sphalerite-type cadmium(II) telluride by PET-MAD-S 1.6 (machine-learned potential) => V/N 35.2 Å³ per atom; vs experiment: volume 34.01 Å³/atom (diffraction)